Calculated properties

formula, symmetry, case, theory, remark, result, measured
Ta2Ni3Ge, No. 194, -, r²SCAN, -, largest atomic moment 0.59 μB; magnetisation 0.44 T; size of the spin polarisation at Fermi level 3 %; lead of parallel spins over the best other order 20 meV per magnetic atom, -
Ca2Cu, No. 62, -, optB88-vdW, -, volume 29.4 Å³ per atom, -
Ni7Ge3, C2/m, -, r²SCAN, -, calculated band gap 0.00 eV, -
Zr3PtC, No. 63, -, HSE06, -, density 9.10 g/cm³; energy above competing phases -6 meV/atom, -
Ti2SnO6, No. 162, -, r²SCAN+U+rVV10, -, energy of formation -2.83 eV per atom, -
Ca3TiV12O32, No. 12, -, HSE06, the magnetic order is undecided, net moment 0.12 μB per atom, -
Th2Ru, No. 140, -, r²SCAN, with most of the surface rearranged, mean surface energy of the equilibrium shape 1.01 J/m²; flatness of the equilibrium shape 1; elongation of the equilibrium shape 1.27; sphericity of the equilibrium shape 0.95; formation energy of a 5 nm particle -0.134 eV per atom, -
ordered Mg0.8Cd0.2Te, No. 156, sodium interstitial, r²SCAN+rVV10, may include the filling of a band, binding energy of one added Na atom -0.56 eV; voltage for one added Na atom -0.56 V, -
Li2NiSnO4, No. 10, "neutral oxygen vacancy defect, O-rich", r²SCAN+U, -, defect formation energy 4.27 eV, -
Hf3Ru4In, R-3m, (0001) surface, r²SCAN, -, work function 4.31 eV, -
L12 NbAl3, -, -, r²SCAN, -, volume 15.7 Å³ per atom, -
MoGa2, No. 70, -, r²SCAN, -, shear modulus 67 GPa; Young's modulus 176 GPa, -
CaVSiO5, No. 14, -, r²SCAN+U, -, bulk modulus 130 GPa, -
Li3Ga(BO3)2, No. 2, -, r²SCAN, -, elongation of the equilibrium shape 1.744; flatness of the equilibrium shape 1.97; share of the equilibrium shape on its main form of face 56 %; mean surface energy of the equilibrium shape 0.51 J/m²; formation energy of a 5 nm particle -2.383 eV per atom; sphericity of the equilibrium shape 0.74, -
Y2ZrN (015) surface, No. 71, -, r²SCAN+rVV10, -, surface energy 1.48 J/m², -
PbIBr, Pnma, -, r²SCAN+rVV10, -, shear modulus 11 GPa; Young's modulus 27 GPa, -
Co4MnS8, No. 12, -, r²SCAN, -, energy of formation -0.53 eV per atom, -
Sc4Pt3Ga, No. 166, -, r²SCAN, -, energy of formation -1.15 eV per atom, -
byströmite (MgSb2O6), -, -, HSE06, -, calculated least direct gap 3.20 eV, "band gap 4.05 eV (powder, UV-vis diffuse reflectance)"
Ni5Ge3, C2/c, "(31-1) surface, no spin", r²SCAN, -, surface energy 1.61 J/m², -
Sr3InO, No. 221, -, r²SCAN, -, volume 28.2 Å³ per atom, -
AgTa2Te4, Pm, -, r²SCAN+rVV10, -, shear modulus 26 GPa; Young's modulus 69 GPa, -
Ag2HgGeSe2S2, No. 5, silicon-for-selenium substitution, "the study of a defect (r²SCAN+rVV10, along one configuration coordinate)", -, "width of the defect's emission band at half its height, at 300 K 0.36 eV; defect's Huang-Rhys factor 78.6", -
Rh4Ga13, C2/m, -, revTPSS, -, volume 15.7 Å³ per atom, -
DyZnGa, P63/mmc, -, r²SCAN, -, volume 19.9 Å³ per atom, -
BaZn2O3, No. 36, -, "the study of doping limits (r²SCAN, against HSE06's band edges)", -, p-type doping limit above the valence-band top 0.44 eV; n-type doping limit below the conduction-band bottom 0.26 eV; lower doping limit 0.26 eV, -
SrLa7Cu4Sn4O24, No. 6, neutral oxygen vacancy defect, r²SCAN, -, change of the net moment by a vacancy 0.00 μB, -
AgHg2InSe4, No. 121, -, r²SCAN+rVV10, -, density 6.89 g/cm³; energy above competing phases 13 meV/atom; cohesive energy 2.63 eV/atom, -
monoclinic Sr2ZnWO6, -, -, "r²SCAN+U, scaled to measurement", "relaxed in a mixed state, so perhaps too high", energy of Mn²⁺'s emission from r2SCAN+U 1.52 eV, -
alpha-Li2O (111) surface, -, -, r²SCAN, -, surface energy 0.66 J/m², -
YPdCd2 (170) surface, No. 63, -, r²SCAN, -, surface energy 1.13 J/m², -
In2GeTe, No. 122, -, "HSE06 with spin-orbit coupling where it matters, at 300 K", -, density-of-states mass of the holes in HSE06 0.29 mₑ, -